Calculated properties

Formula	Space group	System	Functional	Remark	Cell volume per atom [Å³/atom]	measured
BP	P-6m2	-3% uniaxial strain along [1-100]	GFN1-xTB (tight binding)	-	15.6	unstrained BP (F-43m): volume 11.68 Å³/atom (diffraction)
hafnium tantalum palladium silicide Hf<sub>3</sub>TaPd<sub>2</sub>Si<sub>4</sub>	Cm, #8	-	DFT (PBEsol)	-	15.9	-
3R-MoS2	R3m	-	rev-vdW-DF2	-	17.8	volume 17.61 Å³/atom (diffraction)
hafnium ruthenium cobalt phosphide HfRuCoP<sub>2</sub>	I-4m2, #119	-	r2SCAN meta-GGA	-	13.4	-
MgPtCuPb intermetallic	F-43m, #216	-	PBEsol+SOC	-	17.3	-
SnSi2	I-4m2	-	PET-OMAD-S (machine-learned potential)	-	24.4	-
PdIn	R-3m	-	CHGNet 0.3.0 (machine-learned potential)	-	19.0	-
La<sub>3</sub>AsP	C2/m, #12	-	MACE-MPA-0 (machine-learned potential)	-	33.0	-
titanium(IV) oxide(B)	-	uniaxial [010] strain of -0.5%	Buckingham (force field)	-	11.9	unstrained TiO2 (P42/mnm): volume 10.41 Å³/atom (diffraction)
FeRh<sub>2</sub>In intermetallic	R-3m, #166	(0001) in-plane biaxial strain of +1%	DFT (PBEsol)	not the ground state	14.8	-
half-Heusler ScPdSb	F-43m, #216	-	DFT (PBEsol)	-	20.8	-
CuAl4GaO8	R3m	-	DFT (PBEsol)	-	9.5	-
barium indium gallium oxide Ba<sub>6</sub>InGaO<sub>10</sub>	I-42m, #121	(001) in-plane biaxial strain of +3%	r2SCAN meta-GGA	-	18.3	-
In<sub>2</sub>Al<sub>2</sub>SbAs<sub>3</sub>	Cm, #8	-	r2SCAN meta-GGA	-	27.0	-
CoZn intermetallic	Pm-3m, #221	-	DFT (PBEsol)	-	11.3	-
Y2S3	R-3c	-	r2SCAN meta-GGA	-	25.4	Y2S3 (P21/m): volume 23.57 Å³/atom (293 K, diffraction)
Y3ScAl4Ge4	Cm	-	DFT (PBEsol)	-	19.3	-
ZrTi<sub>2</sub>Pd<sub>3</sub>Zn<sub>6</sub> intermetallic	Imm2, #44	-	WC	-	14.7	-
potassium calcium bromide K<sub>2</sub>CaBr<sub>4</sub>	C2/m, #12	-	DFT (PBEsol)	-	32.8	-
titanium silicide Ti<sub>2</sub>Si	P-62m, #189	-	PET-MAD-S 1.6 (machine-learned potential)	-	15.8	-
NiPtPd8Bi2	C2/m	at 6 GPa	r2SCAN meta-GGA	-	15.5	-
LaYCo intermetallic	Immm, #71	-	PET-OMat-S (machine-learned potential)	-	26.2	-
γ′-TiCo<sub>3</sub>	-	(110) in-plane biaxial strain of +1.2%	MS-B86bl	doubtful	11.7	unstrained TiCo3 (Pm-3m): volume 11.38 Å³/atom (diffraction)
hexagonal cadmium(II) telluride	-	(11-20) in-plane biaxial strain of +2%	r2SCANh+SOC	-	35.8	unstrained CdTe (F-43m): volume 34.01 Å³/atom (diffraction)
rocksalt calcium polonide	-	-	revTPSS	-	34.8	-
barium calcium gold antimonide BaCaAuSb	F-43m, #216	-	TM	-	29.9	-
Fr<sub>2</sub>Ga<sub>2</sub>P<sub>2</sub>O	C2/m, #12	-	PET-MAD-S 1.6 (machine-learned potential)	-	26.3	-
WRu<sub>3</sub> intermetallic	I4/mmm, #139	-	r2SCAN meta-GGA	-	14.1	-
CrB-type zirconium monosilicide	-	-	DFT (PBEsol)	-	17.3	volume 17.49 Å³/atom (diffraction)
Cu<sub>2</sub>CdSiSe<sub>2</sub>Te<sub>2</sub>	C2, #5	-	DFT-LDA	-	23.9	-
gallium scandium nitride Ga<sub>5</sub>Sc<sub>3</sub>N<sub>8</sub>	P3m1, #156	-	r2SCAN+rVV10	-	12.4	-
dicalcium cuprate (Ca<sub>2</sub>CuO<sub>3</sub>)	Immm, #71	(100) in-plane biaxial strain of +2%	CHGNet 0.3.0 (machine-learned potential)	-	13.2	unstrained Ca2CuO3 (Immm): volume 12.56 Å³/atom (diffraction)